Calculated properties

At the rev-vdW-DF2 level, rock-salt GeS (Fm-3m) shows an E$_f$ of -0.35 eV per atom. Experimentally, GeS (Pnma) has a formation enthalpy of -69 kJ/mol, or -0.358 eV/atom (298 K). At the GFN1-xTB (tight binding) level, WS2 (P63/mmc) (-1.5% biaxial strain in the (0001) plane) shows a V/N of 16.7 Å³/atom. As measured, unstrained WS2 (P63/mmc) has a volume of 17.68 Å³/atom (diffraction). According to WC, chalcopyrite MgGeAs$_2$ (in the unit cell of MgSiAs$_2$) has a m$_e$* of 0.08 m_e. According to GFN1-xTB (tight binding), Ga$_6$P$_5$As (P3m1) has a V/N of 22.8 Å³/atom. At the PBE level, Sn$_3$Mn$_5$K$_2$ (I4/mmm) shows a net magnetic moment μ of 1.17 μ_B/atom. According to rigid-ion Morse (force field), TiZrBa$_2$O$_6$ (P4/mmm) (initial space group P4mm) has a V/N of 13.9 Å³/atom. At the PET-OMAD-S (machine-learned potential) level, fluorite-type NiSi$_2$ (uniaxial ε_[001] = -4.5%, ε$_⊥$ = 0) shows a lowest optical phonon frequency at Γ (imaginary shown as negative) of 329.4 cm-1. According to SevenNet-0 (machine-learned potential), Sn$_3$Se$_2$Te (P-3m1) ((0001)-plane biaxial strain: +0.75%) has a V/N of 29.5 Å³/atom. According to PET-OMAD-S+D3(BJ) (machine-learned potential), wurtzite GaN (P63mc) (+0.8% biaxial strain in the (10-10) plane) (remark: without LO-TO splitting) has a top zone-centre optical mode of 676 cm-1. In experiments on unstrained GaN (P63mc), the highest zone-centre phonon is 692 cm⁻¹ (300 K, inelastic x-ray scattering). According to PBE, Ni$_2$RuFe (Fm-3m) (remark: not the ground state; doubtful) has a net magnetic moment μ of 0.48 μ_B/atom. According to LDA, NiPtFe$_2$ (I4/mmm) has a density of states within about 0.2 eV of the Fermi energy of 0.649 states/eV per atom, a mean Fermi speed of 4.152 10⁵ m/s, a spin polarisation near the Fermi level of -32.74 % and a max. atomic spin moment m$_s$ of 2.676 μB. At the r²SCAN level, CSi9 (R3m) shows a density of states within about 0.2 eV of the Fermi energy of 0.030 states/eV per atom. According to PBE, Nb$_8$AsP$_7$ (C2) (uniaxial [100] strain of +1.5%) has a V/N of 16.3 Å³/atom. According to rigid-ion Morse (force field), Li$_2$O (Fm-3m) ((110)-plane biaxial strain: +3.6%) has a lowest optical phonon frequency at Γ (imaginary shown as negative) of 420.0 cm-1. According to r²SCAN, TaNbO4 (Pmmm) (+2.4% uniaxial strain along [010]) has a lattice parameter along the a axis of 2.853 Å, a unit cell dimension b of 7.171 Å, a c lattice constant of 7.013 Å, a mass density of 7.821 g/cm³, a mean nearest-neighbour distance of 2.022 Å and a minimum first-shell coordination distance d$_{min}$ of Ta of 1.978 Å. According to PET-OMAD-S+D3(BJ) (machine-learned potential), KCsS (F-43m) has an E$_f$ of -1.17 eV per atom.